We ran EAM (force field) on hcp rhenium (under biaxial strain of +3% in the (11-20) plane) and found that its mean atomic volume is 15.2 Å^3/atom. Measurements on unstrained Re (P63/mmc) find a volume of 14.71 Å³/atom (diffraction). We ran r2SCAN+D3(BJ)-ATM on rock-salt burnt lime (under biaxial strain of +3% in the (001) plane) and found that its mean atomic volume is 14.3 Å^3/atom. Experiment gives unstrained CaO (Fm-3m) a volume of 13.91 Å³/atom (diffraction). We ran r²SCAN on hexagonal HfMn6Sn6 (P6/mmm) (+1.5% axial strain in the [0001] direction) (remark: doubtful) and found that its mean atomic volume is 19.0 Å^3/atom. When monoclinic NaCuH2O2 (Pm) is calculated with GGA-PBEsol, the mean atomic volume is 9.4 Å^3/atom. We ran GFN1-xTB (tight binding) on Si4Ge3C (P-43m) and found that its mean atomic volume is 19.5 Å^3/atom. When La2LuAlO6 (C2/m) is calculated with GGA-PBEsol, the mean atomic volume is 12.6 Å^3/atom. We ran rev-vdW-DF2 on rhombohedral PbZnO2 (R-3m) and found that its mean atomic volume is 16.1 Å^3/atom. We ran PET-OMAD-S (machine-learned potential) on tetragonal ordered Sn0.5Ge0.5S2 (I-4) and found that its mean atomic volume is 25.5 Å^3/atom.